Calculated properties

Ag1 Cu1 In1 Ni1 (space group F-43m) by GGA-PBEsol (remark: without LO-TO splitting) -> highest Γ-point phonon frequency 205 cm-1
Ag1 As1 Cl1 In1 (space group P3m1), biaxially strained by -2% in the (0001) plane by r²SCAN (remark: without LO-TO splitting) -> highest Γ-point phonon frequency 244 cm-1
ordered Ta0.5Nb0.5Bi (space group Imm2) by PET-MAD-S 1.6 (machine-learned potential) (remark: without LO-TO splitting) -> highest Γ-point phonon frequency 230 cm-1
In2AlP2As (space group P3m1) by GGA-PBE (remark: without LO-TO splitting) -> highest Γ-point phonon frequency 411 cm-1
K1 Na2 S3 (space group Amm2) by PET-MAD-S 1.6 (machine-learned potential) (remark: without LO-TO splitting) -> highest Γ-point phonon frequency 489 cm-1
wurtzite GaP (space group P63mc) by PET-OMat-S (machine-learned potential) (remark: without LO-TO splitting) -> highest Γ-point phonon frequency 349 cm-1; vs measured: GaP (F-43m): highest zone-centre phonon 364.8 cm⁻¹ (far-infrared ellipsometry)
Sn2BiNbO6 (space group P4/mmm) by MACE-MPA-0 (machine-learned potential) (remark: without LO-TO splitting) -> highest Γ-point phonon frequency 725 cm-1
C1 Hf1 N2 Ti2 (space group P3m1) by MACE-MPA-0 (machine-learned potential) (remark: without LO-TO splitting) -> highest Γ-point phonon frequency 582 cm-1
indium monosulfide (space group C2/m) by PBE+D3(BJ) (remark: without LO-TO splitting) -> highest Γ-point phonon frequency 290 cm-1; vs measured: InS (Pnnm): highest zone-centre phonon 317.6 cm⁻¹ (single crystal, 300 K, Raman scattering)
InCl (space group Cmcm), +2.4% uniaxial strain along [010] by GGA-PBEsol (remark: without LO-TO splitting) -> highest Γ-point phonon frequency 126 cm-1
Ge9 Pb1 (space group Imm2) by PET-OMat-S (machine-learned potential) (remark: without LO-TO splitting) -> highest Γ-point phonon frequency 266 cm-1
Si5Ge3 (space group P-43m), -2.25% uniaxial strain along [110] by GGA-PBEsol (remark: without LO-TO splitting) -> highest Γ-point phonon frequency 477 cm-1
ordered Hg0.5Zn0.5S (space group P3m1) by SevenNet-l3i5+D3(BJ) (machine-learned potential) (remark: without LO-TO splitting) -> highest Γ-point phonon frequency 329 cm-1
anatase-type tin dioxide (space group I41/amd) by GGA-PBE (remark: without LO-TO splitting) -> highest Γ-point phonon frequency 698 cm-1; vs measured: SnO2 (rutile, P42/mnm): highest zone-centre phonon 776 cm⁻¹ (single crystal, B2g, Raman)
KLaRu2O6 (space group Amm2) by GGA-PBEsol (remark: without LO-TO splitting) -> highest Γ-point phonon frequency 786 cm-1
ordered Al0.5In0.5As0.5Sb0.5 (space group Pmm2) by MACE-MPA-0 (machine-learned potential) (remark: without LO-TO splitting) -> highest Γ-point phonon frequency 299 cm-1
N2 W1 Zr1 (space group P-3m1) by GGA-PBE (remark: without LO-TO splitting) -> highest Γ-point phonon frequency 522 cm-1
ordered Mg0.5Zn0.5Se (space group P3m1) by vdW-DF-cx (remark: without LO-TO splitting) -> highest Γ-point phonon frequency 298 cm-1
hexagonal boron nitride, uniaxial strain ∥ [11-20]: -2.4% by rev-vdW-DF2 (remark: without LO-TO splitting) -> highest Γ-point phonon frequency 1411 cm-1; vs measured: unstrained BN (hexagonal, P63/mmc): highest zone-centre phonon 1370 cm⁻¹ (Lorentz oscillator parameters from literature infrared data)
C5 Hf1 Si4 (space group I-4) by GFN1-xTB (tight binding) (remark: without LO-TO splitting) -> highest Γ-point phonon frequency 723 cm-1
germanium, 2D sheet by PET-MAD-S 1.6 (machine-learned potential) (remark: without LO-TO splitting) -> highest Γ-point phonon frequency 337 cm-1
Se1 Te1 W1 (space group P-6m2), biaxially strained by +0.5% in the (0001) plane by rev-vdW-DF2 (remark: without LO-TO splitting) -> highest Γ-point phonon frequency 285 cm-1
rock-salt NaF (space group Fm-3m), -1% uniaxial strain along [110] by MACE-MPA-0 (machine-learned potential) (remark: without LO-TO splitting) -> highest Γ-point phonon frequency 211 cm-1; vs measured: unstrained NaF (Fm-3m): highest zone-centre phonon 250.5 cm⁻¹
Mg6SeTe5 (space group Cmmm), +0.8% biaxial strain in the (001) plane by r²SCAN (remark: without LO-TO splitting) -> highest Γ-point phonon frequency 209 cm-1